DFT results

Compound, Symmetry, Case, experiment, Method, Result
Fe1 O2 Tl1, "Ima2, No. 46", transition: Néel, -, "r2SCAN+U fit to orders, mean field", MFA antiferromagnetic transition temperature T_N by energy-mapping analysis 1206 K
FeCrO(PO4), C2/c, transition: Néel, -, r2SCAN+U fit to orders, MFA antiferromagnetic transition temperature T_N by energy-mapping analysis 148 K; Curie-Weiss temperature from energy mapping 11 K; width of the magnon spectrum from mapping the energies of magnetic orders onto a spin model 32 meV; magnon speed from a fit to the energies of magnetic configurations 4.0 km/s
Cl6 Mn1 Rb2, "Fm3̄m, No. 225", -, -, "r2SCAN+U+rVV10 fit to orders, mean field", MFA antiferromagnetic transition temperature T_N by energy-mapping analysis 7 K
Cr1 F1 O1, "Pnma, No. 62", -, -, "r2SCAN+U fit to orders, mean field", MFA antiferromagnetic transition temperature T_N by energy-mapping analysis 56 K
rock-salt nickel oxide, -, transition: Néel, "Curie-Weiss temperature = -1310 K, highest magnon energy = 117 meV (roughly, at 78 K, by inelastic neutron scattering, on a crystal with four domains)", r2SCAN+U fit to orders, MFA antiferromagnetic transition temperature T_N by energy-mapping analysis 456 K; Curie-Weiss temperature from energy mapping -412 K; width of the magnon spectrum from mapping the energies of magnetic orders onto a spin model 123 meV; magnon speed from a fit to the energies of magnetic configurations 42.0 km/s
Co1 Cs1 O2, "Pna2₁, No. 33", transition: Néel, -, r2SCAN+U fit to orders, MFA antiferromagnetic transition temperature T_N by energy-mapping analysis 1112 K; Curie-Weiss temperature from energy mapping -1198 K; width of the magnon spectrum from mapping the energies of magnetic orders onto a spin model 142 meV; magnon speed from a fit to the energies of magnetic configurations 45.4 km/s
Br2 Cl7 Fe2 Rb3, "C2/m, No. 12", transition: Néel, -, "r2SCAN+U+rVV10 fit to orders, mean field", MFA antiferromagnetic transition temperature T_N by energy-mapping analysis 338 K
F1 Mn1 P1 Sr1, "P4/nmm, No. 129", transition: Néel, -, "r2SCAN fit to orders, mean field", MFA antiferromagnetic transition temperature T_N by energy-mapping analysis 1655 K
Cr1 Fe1 O3, "R3c, No. 161", transition: Néel, -, r2SCAN+U fit to orders, MFA antiferromagnetic transition temperature T_N by energy-mapping analysis 622 K; Curie-Weiss temperature from energy mapping -778 K
beta-nickel hydroxide, -, transition: Néel, -, "r2SCAN+rVV10 fit to orders, mean field", MFA antiferromagnetic transition temperature T_N by energy-mapping analysis 34 K
Cl3 Ni1 Tl1, "Pm3̄m, No. 221", -, -, "r2SCAN+U+rVV10 fit to orders, mean field", MFA antiferromagnetic transition temperature T_N by energy-mapping analysis 525 K
As2 Cu1 K1 Mn2, "I4₁md, No. 109", transition: Néel, -, r2SCAN fit to orders, MFA antiferromagnetic transition temperature T_N by energy-mapping analysis 1149 K; Curie-Weiss temperature from energy mapping -2061 K; width of the magnon spectrum from mapping the energies of magnetic orders onto a spin model 149 meV; magnon speed from a fit to the energies of magnetic configurations 36.7 km/s
Cl6 Mn1 Ni1 Tl2, "P4/mmm, No. 123", -, -, "r2SCAN+U+rVV10 fit to orders, mean field", MFA antiferromagnetic transition temperature T_N by energy-mapping analysis 399 K
F6 Fe2 K1 Rb1, "I422, No. 97", transition: Néel, -, "r2SCAN+U fit to orders, mean field", MFA antiferromagnetic transition temperature T_N by energy-mapping analysis 131 K
MnCl2, Pnnm, -, -, "r2SCAN+U+rVV10 fit to orders, mean field", MFA antiferromagnetic transition temperature T_N by energy-mapping analysis 137 K
MgFeCl4, Fdd2, transition: Néel, -, r2SCAN+U fit to orders, MFA antiferromagnetic transition temperature T_N by energy-mapping analysis 38 K; Curie-Weiss temperature from energy mapping -59 K; width of the magnon spectrum from mapping the energies of magnetic orders onto a spin model 5 meV; magnon speed from a fit to the energies of magnetic configurations 1.8 km/s
F4 Fe1 Li1, "I4₁md, No. 109", transition: Néel, -, "r2SCAN+U fit to orders, mean field", MFA antiferromagnetic transition temperature T_N by energy-mapping analysis 166 K
BaFe2O4, Ama2, transition: Néel, -, "r2SCAN+U+rVV10 fit to orders, mean field", MFA antiferromagnetic transition temperature T_N by energy-mapping analysis 1307 K
Co1 Cr3 O6, "R3̄, No. 148", transition: Néel, -, "r2SCAN+U fit to orders, mean field", MFA antiferromagnetic transition temperature T_N by energy-mapping analysis 290 K
LiMoF4, I41md, transition: Néel, -, "r2SCAN+U fit to orders, mean field", MFA antiferromagnetic transition temperature T_N by energy-mapping analysis 4 K
F7 Fe2 Rb1, "Pmc2₁, No. 26", transition: Néel, -, "r2SCAN+U fit to orders, mean field", MFA antiferromagnetic transition temperature T_N by energy-mapping analysis 440 K
Ni1 O3 Tc1, "R3̄, No. 148", -, -, r2SCAN+U fit to orders, MFA antiferromagnetic transition temperature T_N by energy-mapping analysis 928 K
WF₃ (tungsten trifluoride), "Pm3̄m, No. 221", transition: Néel, -, "r2SCAN+U+rVV10 fit to orders, mean field", MFA antiferromagnetic transition temperature T_N by energy-mapping analysis 445 K
Ca2Mn2SbAs3, Imm2, transition: Néel, -, "r2SCAN+rVV10 fit to orders, mean field", MFA antiferromagnetic transition temperature T_N by energy-mapping analysis 1404 K